Calculated properties

We ran CHGNet 0.3.0 (machine-learned potential) on cubic CsPbBr3 in Pm-3m and found that its isotropic shear modulus μ (Hill approximation) is 3.25 GPa, its Hill Young's modulus EH is 9.20 GPa, its C11 is 28.73 GPa, its C12 is 13.50 GPa, its C44 is 1.68 GPa and its ν_VRH is 0.417. In experiments on CsPbBr3 (Pm-3m), the C44 is 2.45 GPa (at 420 K, by inelastic neutron scattering, on a single crystal). In experiments on CsPbBr3 (Pnma), the Young's modulus is 15.8 GPa.
We ran DFT (r2SCAN) on NbZrGe2Si8 in Amm2 and found that its electronic DOS in a window of about ±0.4 eV centered on the Fermi energy is 0.307 states/eV per atom.